{"formula": "monoclinic SnGeSi", "sg": "Cm, No. 8", "case": "(010) surface, 8.4 Å slab, dangling bonds saturated with H", "xc": "HSEsol", "ionisation energy [eV]": 5.1}
{"formula": "orthorhombic Mg6SiGe2", "sg": "Immm, No. 71", "case": "(001) surface, film 13.5 angstroms in thickness", "xc": "DFT-r2SCAN", "E_vac − E_CBM [eV]": 3.4}
{"formula": "Ba2IrO4", "sg": "I4/mmm", "xc": "DFT (LDA)", "theoretical bandgap [eV]": 0.0, "observed": "Ba2IrO4 (I4/mmm): band gap = 0.11 eV (film, 295 K, optical absorption edge)"}
{"formula": "In2GaAs3", "case": "(11-20) film, ~11 Å thick ({110} of the parent cubic lattice), outermost As replaced by Sb", "xc": "DFT-PBE", "E_vac − E_CBM [eV]": 4.1}
{"formula": "Ga2NAs", "sg": "P3m1", "case": "(11-20) surface, 3.6 Å film", "xc": "DFT-PBE", "E_vac − E_CBM [eV]": 3.3}
{"formula": "ordered GaP0.5Sb0.5", "case": "(11-20) film, ~8 Å thick, outermost Sb replaced by As", "xc": "DFT-PBE", "theoretical bandgap [eV]": 1.2}
{"formula": "cubic RuRhGa2", "sg": "Fm-3m, No. 225", "case": "(110) surface, film 10.6 angstroms in thickness", "xc": "DFT-PBE", "remark": "doubtful: it includes the strain energy of another functional's geometry", "surface energy per unit area [J m-2]": 1.5}
{"formula": "trigonal TiSSe", "sg": "P-3m1, No. 164", "case": "neutral point defect Se_{S}, 24 atoms per supercell", "xc": "GFN1-xTB (tight binding)", "remark": "doubtful: it relaxed to a cell whose proportions differ from the given one's by over 8%", "electronic density of states near the Fermi level (within about 0.4 eV) [states/eV per atom]": 0.807}
{"formula": "InGaTe2", "sg": "Pm", "case": "sheet, 1 layer", "xc": "r2SCAN+rVV10", "E_vac − E_CBM [eV]": 3.9}
{"formula": "Sc2ZnAl", "sg": "Fm-3m", "case": "(110) surface, 9.4 Å film", "xc": "DFT (LDA)", "remark": "doubtful: it includes the strain energy of another functional's geometry", "surface energy per unit area [J m-2]": 1.6}
{"formula": "orthorhombic NaGeNO", "sg": "Pca21, No. 29", "case": "(100) surface, film 11.2 angstroms in thickness", "xc": "DFT-PBE", "theoretical smallest valence-to-conduction band gap at the same k-point [eV]": 2.309}
{"formula": "monoclinic YSc4N5", "sg": "C2/m, No. 12", "case": "(100) surface, film 18.8 angstroms in thickness", "xc": "DFT-PBE", "surface energy per unit area [J m-2]": 2.8}
{"formula": "tetragonal AgO4I", "sg": "I41/a, No. 88", "case": "(001) surface, film 11.7 angstroms in thickness", "xc": "DFT-PBEsol", "remark": "doubtful", "work function φ [eV]": 7.1}
{"formula": "monoclinic Nb3Co5Ni3", "sg": "Cm, No. 8", "xc": "DFT (LDA)", "net magnetic moment μ [μ_B/atom]": 0.1}
{"formula": "fluorite-type NbH2", "sg": "Fm-3m", "xc": "DFT (LDA)", "electronic density of states near the Fermi level (within about 0.4 eV) [states/eV per atom]": 0.350}
{"formula": "Heusler FeCo2Ge", "case": "(110) surface, film 4.0 angstroms in thickness", "xc": "PET-OMat-S (machine-learned potential)", "surface energy per unit area [J m-2]": 1.6}